DFT results

We ran r2SCAN on intermetallic Nb7Ru (Im-3m, no. 229) and found that its formation energy is -0.13 eV per atom.

We ran SevenNet-l3i5 (machine-learned potential) on Ta2C (tantalum carbide) (Pnma, no. 62) and found that its formation energy is -0.60 eV per atom. Experiment gives Ta2C (P-3m1) a formation enthalpy of -200.4 kJ/mol (powder, 298 K, torsion-effusion CO equilibrium pressures at 1740-1900 K).

We ran LDA on Ca2Nb2O7 (P21) (remark: doubtful: it includes the strain energy of another functional's geometry) and found that its formation energy is -3.30 eV per atom. Measurements on it find a formation enthalpy of -3346 kJ/mol (298.15 K).

We ran PBEsol on intermetallic CuAu2AgIn2 (R3m, no. 160) and found that its formation energy is -0.01 eV per atom.

We ran BEEF-vdW on AgPbTeF (P4/nmm) and found that its formation energy is -1.05 eV per atom.

When double perovskite Ba2MgMoO6 is calculated with PBEsol, the formation energy is -2.71 eV per atom.

When GeI6K2 (I4/m, no. 87) is calculated with r2SCAN, the formation energy is -1.00 eV per atom.

When HfTa2C (hafnium tantalum carbide) (Cmcm, no. 63) is calculated with PBEsol, the formation energy is -0.31 eV per atom.

We ran PET-MAD-S 1.6 (machine-learned potential) on V5AgC2 (vanadium silver carbide) (Immm, no. 71) and found that its formation energy is -0.28 eV per atom.

We ran PBEsol on NbCo4Ge6 (niobium cobalt germanide) (I-42m, no. 121) and found that its formation energy is -0.23 eV per atom.

We ran PBEsol on intermetallic Ru3Ni2 (R-3m, no. 166) and found that its formation energy is 0.15 eV per atom.

When GePtS3Se (Pm, no. 6) is calculated with rev-vdW-DF2, the formation energy is -0.43 eV per atom.

We ran PET-OMat-S+D3(BJ) (machine-learned potential) on BrInSe (P2_1/m, no. 11) and found that its formation energy is -0.78 eV per atom.

When Ca3Hf2S7 (calcium hafnium sulfide) (I4/mmm, no. 139) is calculated with r2SCAN, the formation energy is -1.89 eV per atom.

We ran WC on Ag3Ca3P2Sb (P-6, no. 174) (remark: doubtful: it includes the strain energy of another functional's geometry) and found that its formation energy is -0.76 eV per atom.

When ordered Ga0.25Al0.75P0.25Sb0.75 (R3m, no. 160) is calculated with MS2 (remark: doubtful: it includes the strain energy of another functional's geometry), the formation energy is -0.22 eV per atom.

We ran r2SCAN on BaMg2Ag3 (P4/mmm) and found that its formation energy is -0.13 eV per atom.

When Bi2O2Se3Sr2 (C2/m, no. 12) is calculated with HSE06, the formation energy is -1.59 eV per atom.

When ordered CuLuSe1.75S0.25 (Imm2, no. 44) is calculated with r2SCAN, the formation energy is -1.19 eV per atom.

When L12 Fe3Ga is calculated with HSE06 (remark: doubtful: it includes the strain energy of another functional's geometry), the formation energy is -0.11 eV per atom.

We ran PET-MAD-S 1.6 (machine-learned potential) on CaGa2S4 (calcium gallium sulfide) (I4/m, no. 87) and found that its formation energy is -1.26 eV per atom.

We ran r2SCAN on ordered InP0.5Sb0.5 (P3m1, no. 156) and found that its formation energy is -0.24 eV per atom.

When intermetallic TaW5Nb (Fmm2, no. 42) is calculated with PBEsol, the formation energy is -0.06 eV per atom.

When Rh2Pt7 (P-31m) is calculated with LDA (remark: doubtful: it includes the strain energy of another functional's geometry), the formation energy is 0.00 eV per atom.

We ran RPA@PBEsol on intermetallic V2FeCo (P4/mmm, no. 123) (remark: doubtful: it includes the strain energy of another functional's geometry) and found that its formation energy is -0.06 eV per atom.

When Nb4WCr3N4 (niobium tungsten chromium nitride) (Amm2, no. 38) is calculated with PBEsol, the formation energy is -0.89 eV per atom.

When intermetallic Sr2PdAuIn4 (Amm2, no. 38) is calculated with HSE06, the formation energy is -0.65 eV per atom.

When LiGaSe2 (lithium gallium selenide) (P-4m2, no. 115) is calculated with r2SCAN+D4, the formation energy is -1.03 eV per atom.

When ordered Mo0.5W0.5S2 (P-6m2, no. 187) is calculated with LDA, the formation energy is -1.08 eV per atom.

When Li4CoSn2S7 (lithium cobalt tin sulfide) (C2, no. 5) is calculated with optB86b-vdW (remark: doubtful: it includes the strain energy of another functional's geometry), the formation energy is -0.90 eV per atom.

When ZnInSbTe (R3m) is calculated with PBEsol+D3 (remark: doubtful: it includes the strain energy of another functional's geometry), the formation energy is -0.18 eV per atom.

When Sr3In2O6 (I4/mmm) is calculated with SevenNet-0 (machine-learned potential), the formation energy is -2.21 eV per atom.